Calculations on MgAs2O6 (P-31m, trigonal) with DFT-PBEsol yield a formation energy from the elements of -1.74 eV atom⁻¹.

With DFT-PBEsol, we obtain for Y3Zn2In3 (P-62m) a formation energy from the elements of -0.46 eV atom⁻¹.

Calculations on TiTaFeRh (F-43m, cubic) with DFT-PBEsol yield a formation energy from the elements of -0.37 eV atom⁻¹.

With SevenNet-0 (machine-learned potential), we obtain for Fe2NiB2 (P4/mbm, tetragonal) a formation energy from the elements of -0.34 eV atom⁻¹.

Calculations on CaPt2AlGa (P4/nmm, tetragonal) with PET-MAD-S 1.6 (machine-learned potential) yield a formation energy from the elements of -1.04 eV atom⁻¹.

Calculations on Mg3Y4Ga (P4/mmm, tetragonal) with PET-OMat-S (machine-learned potential) yield a formation energy from the elements of -0.24 eV atom⁻¹.

With DFT-r2SCAN, we obtain for CuMn3Ag2 (Pm, monoclinic) a formation energy from the elements of 0.04 eV atom⁻¹.

Calculations on AgIn3Sb3 (I4mm, tetragonal) with mBEEF (remark: doubtful: it includes the strain energy of another functional's geometry) yield a formation energy from the elements of 0.13 eV atom⁻¹.

With MACE-MPA-0 (machine-learned potential), we obtain for Sr2ZrRuO6 (Fm-3m, cubic) a formation energy from the elements of -2.65 eV atom⁻¹.

Calculations on IrPt12Ga3 (P4/mmm, tetragonal) with DFT-PBEsol yield a formation energy from the elements of -0.30 eV atom⁻¹.

With PET-OMat-S (machine-learned potential), we obtain for Ba6Se4S (C2/m, monoclinic) a formation energy from the elements of -1.84 eV atom⁻¹.

Calculations on Na2ThAs2 (P-3m1) with DFT-r2SCAN yield a formation energy from the elements of -1.06 eV atom⁻¹.

Calculations on Cl3F (Cmc2_1, orthorhombic) with r2SCAN+D3(BJ) yield a formation energy from the elements of -0.32 eV atom⁻¹.

Calculations on PuAl3 (Pm-3m) with DFT-r2SCAN (remark: not the ground state; doubtful) yield a formation energy from the elements of -0.34 eV atom⁻¹. Experimentally, PuAl3 (9-layer polytype, R-3m) has a formation enthalpy of -180.7 kJ/mol (solution calorimetry).

Calculations on ScRhSn (Pnma) with DFT-HSE06 yield a formation energy from the elements of -0.99 eV atom⁻¹.

Calculations on Zr2AuAl3 (R-3m) with DFT-r2SCAN yield a formation energy from the elements of -0.69 eV atom⁻¹.